MgIn2 (C2/m), (010) surface, 6.5 Å film by r2SCAN+D3(BJ) -> work function Φ 4.07 eV
MoWN₂ (No. 25), Sb_W center, dopant: Sb, 25% by revPBE -> electronic DOS in a window of about ±0.4 eV centered on the Fermi energy 0.454 states/eV per atom
Pd₂GeSi (No. 4) by PET-MAD-S 1.6 (machine-learned potential) -> isotropic shear modulus μ (Hill approximation) 19.68 GPa, aggregate Young's modulus Y (VRH) 54.18 GPa, ν_VRH 0.377, longitudinal sound velocity vl (polycrystalline) 3.417 km s⁻¹, shear sound speed (polycrystalline) 1.519 km s⁻¹, Debye temperature from elastic constants 205.7 K
InGaS2 (R3m) by vdW-DF -> lowest zone-centre optic mode frequency (negative when imaginary) 53.32 cm-1
Ga₃InS₄ (No. 156), As_S center (site 2 of 4), substitution level 1/16 by PBE+D3(BJ) -> substitutional energy 2.31 eV
TaHfN₂ (No. 187), (11-20)-oriented surface, 6.0 Å slab by GGA-PBEsol -> electronic DOS in a window of about ±0.2 eV centered on the Fermi energy 0.438 states/eV per atom
GaIn₄SbAs₄ (No. 44) by GGA-PBEsol -> enthalpy of formation -0.18 eV/atom
Al₃NiPtCo (No. 12), Pd_Pt center, substitution level 1/4 by r²SCAN (remark: doubtful: it includes the strain energy of another functional's geometry) -> substitutional energy 0.18 eV
fcc Ir (Fm-3m), (001) surface, 5.8 Å film by MACE-MPA-0 (machine-learned potential) -> surface energy σ 2.89 J m-2
chromium disilicide (CrSi₂) (No. 181) by GGA-PBE -> volume per atom 11.9 A^3/atom [expt.: volume 12.02 Å³/atom (diffraction)]
ZnCdSe2 (R3m) by vdW-DF-C09 -> computed maximum gap around the Fermi energy 0.804 eV, computed energy of the lowest unoccupied state relative to the highest occupied state 0.804 eV [expt.: ZnCdSe2 (alloy, F-43m): band gap 2.1 eV (experimental value quoted from Adachi's 2009 compilation)]
SnSrS₂ (No. 14) by PET-OMat-S (machine-learned potential) -> enthalpy of formation -1.31 eV/atom